With HSE06, we obtain for zincblende AlSb a calculated bandgap of 1.8 eV. As measured, it has a band gap of 1.6 eV (sphalerite, 298 K).
With PBEsol+D3, we obtain for ordered GaTe0.25Se0.5S0.25 (P3m1) (remark: doubtful: the gap is so narrow that the bands may be crossed or inverted) a calculated E_g (direct) of 0.051 eV.
With LDA, we obtain for Fe1 Ni1 Pt1 Ti1 (Pmmm) a D(E) averaged from about 0.2 eV below to about 0.2 eV above E_F of 0.640 states/eV per atom, an average band velocity magnitude at E_F of 2.939 10⁵ m/s, a degree of spin polarisation around E_F of -56.71 % and a maximum atom-resolved spin moment of 1.678 μ_B.
With MACE-MPA-0 (machine-learned potential), we obtain for Ba2 Nb1 O6 Zr1 (P4/mmm) (starting from the P4/mmm structure) a cell volume per atom of 15 Å³/atom.
With PBE, we obtain for Co4 Fe3 Ni5 (Pmm2) (strained +3.6% in shear between [001] and [010]) a D(E) averaged from about 0.4 eV below to about 0.4 eV above E_F of 0.829 states/eV per atom, a degree of spin polarisation around E_F of -50.49 % and a maximum atom-resolved spin moment of 2.724 μ_B.
With LDA, we obtain for Nb1 Re1 Se3 Te1 (P3m1) a D(E) averaged from about 0.2 eV below to about 0.2 eV above E_F of 0.865 states/eV per atom.
With PBEsol, we obtain for L21 FeCo2Ge a magnetic moment of 1.3 μ_B/atom. In experiments on it, the saturation moment per atom is 1.385 μB (full-Heusler).
Calculations on ordered In0.2Al0.8P (R3m) (uniaxially strained by -2% along [0001]) with PBE yield a lowest zone-center optical phonon frequency (negative if imaginary) of 52.54 cm-1.
Calculations on Fe1 Mn1 Ni6 (P4/mmm) ((110) biaxial strain, ε = -0.75%) with PBEsol yield a cell volume per atom of 11 Å³/atom.
Calculations on NbB2 (P6/mmm) (on the lattice of VB2) with PBEsol yield a Debye temperature (elastic) of 1105 K.
Calculations on half-Heusler IrMnSb ((111) biaxial strain, ε = +2.25%) with PBEsol yield a cell volume per atom of 19 Å³/atom.
Calculations on MgCdTe2 (I-42d) (+3% uniaxial strain along [001]) with PBEsol yield an a-axis lattice constant of 6.380 Å, a lattice parameter c of 13.34 Å, a ρ_calc of 4.795 g cm⁻³, an average nearest-neighbour interatomic distance of 2.798 Å, a shortest bond length from Te to its first coordination sphere of 2.792 Å and a maximum first-shell Te–neighbour separation r_max of 2.818 Å.